When Mn4PbBa3O12 (P-3m1) is calculated with DFT (PBE) (remark: not the ground state), the directionally averaged hole effective mass (harmonic mean) is 2.906 m0 and the largest atomic spin magnetic moment is 2.692 μ_B. We ran HSE06 hybrid DFT on PbZrBa2O6 (P4/mmm) and found that its computed min. direct gap is 2.796 eV. We ran PET-OMat-S (machine-learned potential) on InAl2Sc3N6 (P31m) and found that its V/N is 13.3 A^3/atom. We ran DFT (PBEsol) on AgHf2 (I4/mmm) (biaxial ε∥ = +1.5%, (001) plane) and found that its DOS within ~0.2 eV of EF is 0.413 states/eV per atom, its average electron speed at the Fermi level is 4.494 10⁵ m/s, its E_strain is 3.706 meV atom⁻¹ and its average in-plane normal stress (+ tensile, − compressive) is 1.889 GPa. When AlYO3 (R-3c) is calculated with DFT (PBE), the computed min. direct gap is 5.156 eV. When an isolated sheet of Ga2SeS (+0.5% in-plane biaxial strain) is calculated with r2SCAN meta-GGA, the computed VBM–CBM gap is 2.71 eV. When Y2O3 (Ia-3) is measured, the formation enthalpy is -1905.3 kJ/mol (298 K). When Y2O3 (P6/mmm) (initial space group P-62m) is calculated with MACE-MPA-0+D3(BJ) (machine-learned potential), the formation energy from the elements is -3.53 eV per atom. When Mn3W3B4 (Amm2) is calculated with DFT (PBEsol), the formation energy from the elements is -0.44 eV per atom. We ran r2SCAN meta-GGA on an isolated sheet of WSeTe and found that its ionization potential (IP) is 4.99 eV. When SnPt2S6 (P-31m) is calculated with PBE+D3(BJ), the compression modulus is 41 GPa. We ran PET-OMat-S (machine-learned potential) on InZn2Hg (F-43m) and found that its elastic constant C11 is 33.51 GPa, its elastic constant C12 is 46.07 GPa and its elastic constant C44 is -4.49 GPa. We ran SevenNet-0 (machine-learned potential) on AlNi6Ru (P4/mmm) and found that its G_VRH is 72.92 GPa, its polycrystalline Young's modulus (Hill) is 196.8 GPa, its elastic constant C11 is 332.8 GPa, its elastic constant C12 is 129.8 GPa, its elastic constant C13 is 190.6 GPa and its elastic constant C33 is 278.2 GPa. When In4PAs3 (R3m) (+4.5% biaxial strain in the (0001) plane, other dimensions held) is calculated with PET-OMat-S (machine-learned potential), the E_strain is 39.65 meV atom⁻¹ and the average in-plane normal stress (+ tensile, − compressive) is 4.393 GPa. We ran DFT (PBEsol) on VZr5C4 (P-3m1) (with the lattice vectors of Ti5VC4) and found that its DOS within ~0.2 eV of EF is 0.280 states/eV per atom. When half-Heusler FeTaSb is calculated with GW (G0W0 from LDA), the computed min. direct gap is 1.262 eV. We ran PET-MAD-S 1.6 (machine-learned potential) on Au4SnSb (R3) (at 8 GPa) and found that its V/N is 19.2 A^3/atom. We ran PBE+D3(BJ) on CaSe2 (I4/mmm) and found that its lattice constant a is 3.904 angstrom, its cell length c is 9.909 angstrom, its crystallographic density Dx is 4.354 g/cm³ and its average nearest-neighbor distance is 2.646 angstrom. When B2NP (P3m1) is calculated with MACE-MPA-0 (machine-learned potential), the elastic constant C44 is 87.19 GPa. As measured, unstrained BAs (F-43m) has a smallest direct gap of 4.12 eV (298 K, ellipsometry). When cubic BAs (biaxial ε∥ = +0.5%, (001) plane) is calculated with HSE06@PBE, the computed min. direct gap is 3.973 eV. When Ga4P2AsSb (R3m) is calculated with DFT (PBE), the minimum optical phonon frequency ω_min at the Γ point (imaginary modes negative) is 42.50 cm-1. When double perovskite ZrLa2MgO6 is calculated with DFT (PBEsol), the shortest Zr–X distance (X in the first shell) is 2.080 angstrom and the maximum first-shell bond length around zirconium is 2.095 angstrom. Experimentally, unstrained FeNaO2 (R-3m) has a saturation moment per atom of 1.25 μB (in a saturating field, pulsed-field magnetization to 25 T). We ran AM05 on FeNaO2 (C2/m) (biaxial ε∥ = +1.6%, (100) plane) and found that its total magnetic moment per atom is 0.00 μB per atom. We ran r2SCAN meta-GGA on Co3Ru3Sc2C2 (P-4m2) and found that its formation energy from the elements is -0.25 eV per atom. We ran PET-OMat-S (machine-learned potential) on HfZr2NbO8 (P-4m2) and found that its elastic constant C44 is 12.16 GPa. In the lab, unstrained NaOH (P21/m) shows a volume of 10.98 Å³/atom (diffraction). When monoclinic NaOH (P21/m) (+2.25% biaxial strain in the (010) plane) is calculated with CHGNet 0.3.0 (machine-learned potential), the V/N is 11.7 A^3/atom. We ran PBE+D3(BJ) on AlB2P3 (P-6m2) and found that its V/N is 15.4 A^3/atom. Experimentally, unstrained ZnS (P63mc) has a volume of 19.81 Å³/atom (diffraction). When wurtzite ZnS (biaxial ε∥ = +2%, (0001) plane) is calculated with PET-MAD-S 1.6 (machine-learned potential), the V/N is 20.2 A^3/atom. When V4Ni2Rb2O13 (C2/m) is calculated with r2SCAN meta-GGA, the total magnetic moment per atom is 0.19 μB per atom. When SrI2 (Fm-3m) (biaxial ε∥ = +1.5%, (001) plane) is calculated with SevenNet-0 (machine-learned potential), the E_strain is 2.753 meV atom⁻¹ and the average in-plane normal stress (+ tensile, − compressive) is 0.655 GPa. When AlB5N6 (Amm2) (at 3 GPa) is calculated with rev-vdW-DF2, the lattice constant a is 6.198 angstrom, the lattice parameter b is 2.584 angstrom, the cell length c is 13.73 angstrom, the crystallographic density Dx is 2.493 g/cm³, the average nearest-neighbor distance is 1.472 angstrom and the shortest N–X distance (X in the first shell) is 1.374 angstrom. We ran PET-OMat-S (machine-learned potential) on FeVN2 (P-4m2) and found that its formation energy from the elements is -0.55 eV per atom. When Sn4Cu3Ag7Pd2 (Pm) (uniaxial strain ∥ [001]: -3.6%) is calculated with DFT (PBE), the DOS within ~0.4 eV of EF is 0.310 states/eV per atom.